Calculated properties

optB88-vdW predicts that W₂Mo₂S₃Te₅ (Pm) (uniaxial [100] strain of +1.5%, laterally clamped) has a directional harmonic mean hole mass ⟨1/mh*⟩⁻¹ of 1.633 m_e, a strain energy per atom of 2.354 meV/atom and a uniaxial tensile stress (negative in compression) of 2.045 GPa.
PBE+D3(BJ) predicts that LaOBiTe2 (P4/nmm) has a directional harmonic mean hole mass ⟨1/mh*⟩⁻¹ of 0.659 m_e, a Hill-averaged shear modulus GH of 20.44 GPa, a VRH-averaged elastic modulus E of 54.62 GPa, a stiffness matrix element C11 of 106.2 GPa and a stiffness matrix element C12 of 49.64 GPa.
PBE gives ScGaN₂ (P3m1) (biaxially strained by +1% in the (112̄0) plane) (remark: doubtful) a directional harmonic mean hole mass ⟨1/mh*⟩⁻¹ of 2.608 m_e.
rVV10 gives W₄SeTe₇ (Pm) (remark: doubtful) a directional harmonic mean hole mass ⟨1/mh*⟩⁻¹ of 1.347 m_e.
PBEsol gives AgCrO2 (C2/m) (-3% biaxial strain in the (100) plane) (remark: doubtful) a directional harmonic mean hole mass ⟨1/mh*⟩⁻¹ of 0.934 m_e.
LDA gives InSc₂N₃ (Cmc2₁) (with the lattice vectors of InGa₂N₃) (remark: doubtful) a directional harmonic mean hole mass ⟨1/mh*⟩⁻¹ of 3.537 m_e.
PBEsol predicts that InGaAlP3 (P3m1) has a directional harmonic mean hole mass ⟨1/mh*⟩⁻¹ of 0.248 m_e, a Hill-averaged shear modulus GH of 41.56 GPa, a VRH-averaged elastic modulus E of 105.9 GPa, a stiffness matrix element C11 of 140.6 GPa and a stiffness matrix element C12 of 49.61 GPa.
PW91 predicts that α-cesium lead tribromide ([111] axis strained uniaxially by +0.8%) has a directional harmonic mean hole mass ⟨1/mh*⟩⁻¹ of 0.173 m_e, a strain energy per atom of 0.097 meV/atom and a uniaxial tensile stress (negative in compression) of 0.095 GPa. In the lab, unstrained CsPbBr3 (Pnma) shows a hole mass of 0.24 m_e (single crystal, angle-resolved photoelectron spectroscopy).
PBEsol predicts that KBaF₃ (Pm3̄m) (remark: doubtful) has a directional harmonic mean hole mass ⟨1/mh*⟩⁻¹ of 1.698 m_e.
PBE gives AlBP2 (P3m1) (-1% biaxial strain in the (0001) plane) a directional harmonic mean hole mass ⟨1/mh*⟩⁻¹ of 0.437 m_e.
PBEsol gives K₅AgSe₃ (P6̄2m) (remark: doubtful) a directional harmonic mean hole mass ⟨1/mh*⟩⁻¹ of 4.013 m_e.
mBJ gives LaLuAl₂O₆ (I4̄2m) (biaxially strained by +2% in the (001) plane) (remark: doubtful) a directional harmonic mean hole mass ⟨1/mh*⟩⁻¹ of 3.008 m_e.
r2SCAN predicts that KLiTa₂O₆ (Cmmm) (remark: doubtful) has a directional harmonic mean hole mass ⟨1/mh*⟩⁻¹ of 1.548 m_e.
PBE predicts that Cd₃ZnS₂Se₂ (Pm) (biaxially strained by +2.4% in the (001) plane) has a directional harmonic mean hole mass ⟨1/mh*⟩⁻¹ of 0.280 m_e.
PBE gives Cu₂GaAlSe₄ (I4̄) ([100] axis strained uniaxially by -1.5%) a directional harmonic mean hole mass ⟨1/mh*⟩⁻¹ of 0.220 m_e.
PBEsol predicts that lithium orthoplumbate (Cmcm) has a directional harmonic mean hole mass ⟨1/mh*⟩⁻¹ of 1.705 m_e.
PBE+U predicts that Pb2HfTiO6 (Pmm2) (remark: doubtful) has a directional harmonic mean hole mass ⟨1/mh*⟩⁻¹ of 0.560 m_e.
r2SCAN predicts that Cu₂AlGaO₄ (Imm2) (remark: doubtful) has a directional harmonic mean hole mass ⟨1/mh*⟩⁻¹ of 2.157 m_e.
PBE predicts that Ge2Si3O10 (C2) (remark: doubtful: it relaxed to a cell whose proportions differ from the given one's by over 8%) has a directional harmonic mean hole mass ⟨1/mh*⟩⁻¹ of 2.100 m_e.
PBE predicts that LiMg₆AlO₈ (P4/mmm) (remark: doubtful) has a directional harmonic mean hole mass ⟨1/mh*⟩⁻¹ of 1.356 m_e.
vdW-DF-cx gives GeSiC₂ (P6̄m2) a directional harmonic mean hole mass ⟨1/mh*⟩⁻¹ of 0.472 m_e.
r2SCAN predicts that mercury(II) sulfate (F4̄3m) has a directional harmonic mean hole mass ⟨1/mh*⟩⁻¹ of 5.896 m_e.
PBE+U gives SrCaHf₂O₆ (P4/mmm) (remark: doubtful) a directional harmonic mean hole mass ⟨1/mh*⟩⁻¹ of 1.280 m_e.
GFN1-xTB (tight binding) gives B₂NP (Pmm2) (P = 0.5 GPa) (remark: doubtful) a directional harmonic mean hole mass ⟨1/mh*⟩⁻¹ of 0.808 m_e.